Computed values

[vdW-DF-cx] trigonal SnTiS3Se in P3m1, point defect Va_Ti⁰, relative to the pure elements, supercell of 24 atoms (remark: doubtful: it includes the strain energy of another functional's geometry): defect formation enthalpy ΔHf = 7.1 eV
[PET-OMat-S+D3(BJ) (machine-learned potential)] monoclinic Al3In3SbP5 in Cm: K0 = 69 GPa
[PBE] gamma′-Co3Ti, (1 1 1) facet, 8.2 Å thin film: mean density of states in a window of roughly ±0.2 eV centred on EF = 1.054 states/eV per atom, spin polarization near EF = -47.41 %, largest on-site spin moment = 1.253 μB
[PBE] rock-salt YN: average volume per atom = 15 Å^3/atom [experiment: volume 14.65 Å³/atom (diffraction)]
[r2SCAN] rhombohedral ordered CdS0.2Te0.8 in R3m, (11-20) facet, 4.6 Å thin film (remark: doubtful: it includes the strain energy of another functional's geometry): surface formation energy = 0.2 J/m²
[LDA] rhombohedral LaNaOSe in R3m, point defect Va_Se⁰, relative to the pure elements, supercell of 28 atoms (remark: doubtful: it includes the strain energy of another functional's geometry): defect formation enthalpy ΔHf = 3.7 eV
[HSE06] Bi2Sb4Te9, nanosheet: IP = 5.4 eV
[SCAN] hexagonal Cu2Th in P6/mmm: mean density of states in a window of roughly ±0.4 eV centred on EF = 0.645 states/eV per atom
[PET-OMat-S (machine-learned potential)] trigonal AlGaNP in P3m1, (11-20) facet, 8.7 Å thin film: surface formation energy = 0.4 J/m²
[rSCAN] wurtzite AlP in P63mc, (11-20) surface, 15.5 Å film: electron affinity (EA) = 3.8 eV
[LDA] trigonal ordered MoS0.5Se1.5 in P3m1, point defect Sb_Mo (next to 6 Se), substitution level 1/8 (remark: doubtful: it includes the strain energy of another functional's geometry): substitution energy = 5.1 eV
[PBEsol] orthorhombic MoW2S3O6 in Cmmm: average volume per atom = 18 Å^3/atom
[r2SCAN+D3(BJ)] In2TeSe in R3m, sheet, 1 layer (remark: doubtful): IP = 5.6 eV
[LDA] orthorhombic ordered Sn0.25Ge0.125Si0.625 in Amm2, point defect Va_Sn⁰ (next to 4 Si), relative to the pure elements, supercell of 32 atoms (remark: doubtful: it includes the strain energy of another functional's geometry): defect formation enthalpy ΔHf = 2.9 eV
[r2SCAN+rVV10] hexagonal MoSeTe in P6_3mc: CBM effective mass = 0.55 m0
[HSE06@PBE] orthorhombic SnSSe in Imma, (1 1 0) facet, 8.0 Å thin film: IP = 6.4 eV
[PBE] ferroelectric NbLiO3, point defect Zr_Nb, substitution level 1/8 (remark: doubtful): net spin magnetic moment per cell = 0.999 μB, largest on-site spin moment = 0.089 μB
[PBEsol+D3(BJ)] B1 MgO, point defect F_O, substitution level 1/16 (remark: doubtful): net spin magnetic moment per cell = 0.000 μB, largest on-site spin moment = 0.000 μB
[HSEsol] Sc4InN5 in C2/m, (100) surface, 18.4 Å film: IP = 3.7 eV
[PBE] monoclinic NiPd2Pt5Si8 in Pm, point defect Ga_Si (site 1 of 8), with 12.5% gallium: lattice parameter a = 6.042 Å, cell length b = 3.546 Å, c = 11.24 Å, ⟨d⟩ from the doped site to its 8 NNs = 2.636 Å, per-atom volume change ΔV/V0 = 0.798 %
[PBE] trigonal MoSi2C3 in P3m1, point defect Va_Mo⁰ (site 1 of 2), 48-atom supercell: mean density of states in a window of roughly ±0.4 eV centred on EF = 0.293 states/eV per atom
[HSE06@PBE] rhombohedral HfSiC2 in R3m, (11-20) facet, 8.3 Å thin film: electron affinity (EA) = 2.7 eV
[PBEsol] trigonal GeSi5 in P3m1, (11-20) facet, H-terminated 5.8 Å slab: surface energy referenced to the bulk and molecular H2 = 0.191 J/m²
[r2SCAN] monoclinic InSc2YN4 in P2/m: calculated bandgap = 1.2 eV